[DFT (PBEsol)] Mn2Co3Al [Cmmm], +2.25% biaxial strain in the (100) plane (remark: without LO-TO splitting): highest Γ-point phonon frequency = 384 cm-1
[hybrid DFT (HSE06)] V5Si [R-3m] (remark: doubtful: the cells may differ in a second way, such as a distortion that only some of them made, so their differences needn't come from the stated change; without LO-TO splitting): highest Γ-point phonon frequency = 524 cm-1
[DFT (PBEsol)] Sn4O [Pm-3m] (remark: without LO-TO splitting): highest Γ-point phonon frequency = 89 cm-1
[DFT (PBEsol)] Mg2LiInSe4 [Cm] (remark: without LO-TO splitting): highest Γ-point phonon frequency = 367 cm-1
[DFT (PBEsol)] Pt2PdGe [Fmmm] (remark: without LO-TO splitting): highest Γ-point phonon frequency = 248 cm-1
[DFT (PBEsol)] BaNiBr6 [R-3m] (remark: without LO-TO splitting): highest Γ-point phonon frequency = 257 cm-1
[DFT (PBEsol)] RbAu2PTe4 [I222] (remark: without LO-TO splitting): highest Γ-point phonon frequency = 344 cm-1
[DFT (PBEsol)] La4Ga2O [I4/mmm] (remark: without LO-TO splitting): highest Γ-point phonon frequency = 375 cm-1
[hybrid DFT (HSE06)] TiAgAl [P63/mmc] (remark: without LO-TO splitting): highest Γ-point phonon frequency = 309 cm-1
[DFT (r2SCAN)] 2H delafossite AgAlO2, +2% uniaxial strain along [0001] (remark: without LO-TO splitting): highest Γ-point phonon frequency = 791 cm-1; vs measured: unstrained AgAlO2 (3-layer polytype, R-3m): highest zone-centre phonon 711 cm⁻¹ (powder, Raman)
[PET-OMAD-S (machine-learned potential)] LiCdAs [P63mc] (remark: without LO-TO splitting): highest Γ-point phonon frequency = 270 cm-1
[DFT (r2SCAN)] Sr3Ca3SnS8 [R-3m], -3% uniaxial strain along [11-20] (remark: without LO-TO splitting): highest Γ-point phonon frequency = 280 cm-1
[MACE-MPA-0 (machine-learned potential)] Nb3Rh [Fm-3m] (remark: without LO-TO splitting): highest Γ-point phonon frequency = 211 cm-1
[PET-OMat-S (machine-learned potential)] Ti5Si [R32] (remark: without LO-TO splitting): highest Γ-point phonon frequency = 381 cm-1
[DFT (PBEsol)] Sc2Te3 [C2/c], at 2 GPa (remark: without LO-TO splitting): highest Γ-point phonon frequency = 261 cm-1
[DFT (r2SCAN)] Rb3LuBrCl5 [P1] (remark: without LO-TO splitting): highest Γ-point phonon frequency = 268 cm-1